{"formula": "orthorhombic PbSn3O8", "sg": "#65", "xc": "r2SCAN+rVV10", "atomic volume [Å³/atom]": 12.5}
{"formula": "Hf4Os3Pd", "sg": "Im-3m", "xc": "PBE", "atomic volume [Å³/atom]": 17.6}
{"formula": "trigonal Sr2Ni3Sb2O12", "sg": "#149", "xc": "r2SCAN", "atomic volume [Å³/atom]": 13.6}
{"formula": "orthorhombic La3Ru", "sg": "#62", "xc": "r2SCAN", "atomic volume [Å³/atom]": 31.1}
{"formula": "trigonal K3NaRu2O8", "sg": "#164", "xc": "r2SCAN", "atomic volume [Å³/atom]": 16.6}
{"formula": "Ca2ScSbO6", "sg": "C2/m", "xc": "r2SCANh", "atomic volume [Å³/atom]": 12.2}
{"formula": "tetragonal CsAlGe2O6", "sg": "#88", "xc": "r2SCAN+rVV10", "atomic volume [Å³/atom]": 16.8}
{"formula": "SrAu2Al3", "sg": "P6/mmm", "xc": "PBE", "atomic volume [Å³/atom]": 20.4}
{"formula": "NaCl-type ZnS", "xc": "HSE06", "atomic volume [Å³/atom]": 16.4, "experiment": "ZnS (8-layer polytype, P63mc): volume 19.71 Å³/atom (diffraction)"}
{"formula": "orthorhombic ordered Cs0.75Li0.25Pb", "sg": "#63", "xc": "PBE", "atomic volume [Å³/atom]": 49.2}
{"formula": "Nb5AlSn2", "sg": "I4/mcm", "xc": "PBE", "atomic volume [Å³/atom]": 18.6}
{"formula": "tetragonal Tl2CdSe4", "sg": "#82", "xc": "r2SCAN+rVV10", "atomic volume [Å³/atom]": 29.3}
{"formula": "trigonal YMgCuP2", "sg": "#156", "xc": "r2SCAN+rVV10", "atomic volume [Å³/atom]": 18.7}
{"formula": "SeO3Cl2", "sg": "Cm", "xc": "r2SCAN+D4", "atomic volume [Å³/atom]": 23.4}
{"formula": "Cs5I4Br", "sg": "Immm", "xc": "r2SCAN+rVV10", "atomic volume [Å³/atom]": 46.6}
{"formula": "monoclinic Cs3PO4", "sg": "#9", "xc": "PBE", "atomic volume [Å³/atom]": 23.4}
{"formula": "La2CdAl3", "sg": "R-3m", "xc": "r2SCAN", "atomic volume [Å³/atom]": 23.2}
{"formula": "tetragonal HfNi2ZnAl4", "sg": "#139", "xc": "r2SCAN", "atomic volume [Å³/atom]": 14.2}
{"formula": "orthorhombic Li3MnF5", "sg": "#36", "xc": "PBE", "atomic volume [Å³/atom]": 11.5}
{"formula": "Cs2AgCl4", "sg": "I4/mmm", "xc": "r2SCAN+rVV10", "atomic volume [Å³/atom]": 31.4}
{"formula": "monoclinic NaLu2HF6", "sg": "#12", "xc": "HSE06", "atomic volume [Å³/atom]": 12.7}
{"formula": "tetragonal Na3LiPd2Hg2", "sg": "#122", "xc": "r2SCAN", "atomic volume [Å³/atom]": 19.1}
{"formula": "hexagonal NiB2", "sg": "#191", "xc": "r2SCAN", "atomic volume [Å³/atom]": 7.9}
{"formula": "monoclinic CsTaVO5", "sg": "#12", "xc": "r2SCAN", "atomic volume [Å³/atom]": 15.5}
{"formula": "orthorhombic KBiO2", "sg": "#43", "xc": "r2SCAN+rVV10", "atomic volume [Å³/atom]": 18.2, "experiment": "KBiO2 (C2/c): volume 18.92 Å³/atom (diffraction)"}
{"formula": "cubic Ti6RhGe", "sg": "#210", "xc": "PBEsol", "atomic volume [Å³/atom]": 15.3}
{"formula": "tetragonal Ba2Cr4SiAs3", "sg": "#99", "xc": "PBE", "atomic volume [Å³/atom]": 21.6}
{"formula": "cubic GaZr4Se4S4", "sg": "#216", "xc": "PBE", "atomic volume [Å³/atom]": 24.4}
{"formula": "rhombohedral BaPbF6", "sg": "#148", "xc": "r2SCAN+rVV10", "atomic volume [Å³/atom]": 14.6, "experiment": "BaPbF6 (R-3m): volume 15.08 Å³/atom (diffraction)"}
{"formula": "filled skutterudite ThRu4P12", "xc": "r2SCAN", "atomic volume [Å³/atom]": 15.5}
{"formula": "monoclinic ordered Fe2As0.5P0.5", "sg": "#6", "xc": "r2SCAN", "atomic volume [Å³/atom]": 12.4}
{"formula": "trigonal K3P7", "sg": "#157", "xc": "r2SCAN", "atomic volume [Å³/atom]": 32.3}